Calculated properties

PBE predicts that zinc silicon nitride in No. 160 (-1.5% [112̄0] uniaxial strain) has a computed minimum direct band gap of 0.723 eV.

In the lab, ZnO (P63mc) shows a band gap of 3.2 eV (wurtzite). PBE+D3 gives B4 zinc(II) oxide a computed minimum direct band gap of 0.724 eV.

In the lab, unstrained InGaO3 (β-Ga2O3 type, C2/m) shows a band gap of 3.3 eV (approximate). HSE06@PBE gives InGaO₃ in No. 148 ((0001) plane strained biaxially by +1%) a computed minimum direct band gap of 3.069 eV.

When MgCl2 (R-3m) is measured, the band gap is 9.2 eV. r2SCAN+D4 predicts that magnesium dichloride in No. 115 has a computed minimum direct band gap of 5.770 eV.

r2SCAN gives silicon dicarbide in No. 164 ((0001) biaxial strain, ε∥ = +1%, ε⊥ = 0) a computed minimum direct band gap of 2.369 eV.

HSE06@PBE gives a two-dimensional crystal of WMoTe₄ (biaxial in-plane strain ε = +0.5%) a computed minimum direct band gap of 1.602 eV.

r2SCAN predicts that YGaN₂ in No. 156 ((0001) plane strained biaxially by +2.4%) has a computed minimum direct band gap of 0.968 eV.

PBE+D4 predicts that bütschliite K₂CaC₂O₆ has a computed minimum direct band gap of 4.497 eV.

HSE06@PBE predicts that normal spinel magnesium gallate has a computed minimum direct band gap of 5.005 eV.

HSE06 predicts that YInN2 in P-3m1 has a computed minimum direct band gap of 2.018 eV.

PBE+D3(BJ) predicts that Sn₂SSe₃ in No. 156 (at 3 gigapascals) has a computed minimum direct band gap of 0.834 eV.

HSE06@PBE predicts that AgP2 in P21/c (+2% biaxial strain in the (001) plane) has a computed minimum direct band gap of 1.211 eV.

HSE06@PBE predicts that In3P2As in P3m1 has a computed minimum direct band gap of 0.870 eV.

HSE06 gives lithium metaaluminate in No. 194 (lattice fixed to that of LiGaO₂) a computed minimum direct band gap of 5.172 eV.

In the lab, Ba2BiTaO6 (R-3) shows a band gap of 3.2 eV (film, 40 nm, optical absorption). PBE0@PBE gives Ba₂BiTaO₆ in No. 148 (+2% [0001] uniaxial strain) a computed minimum direct band gap of 4.471 eV.

PBE0 predicts that Mo₃WSe₈ in No. 25 ((010) biaxial strain, ε∥ = +1.5%, ε⊥ = 0) has a computed minimum direct band gap of 2.332 eV.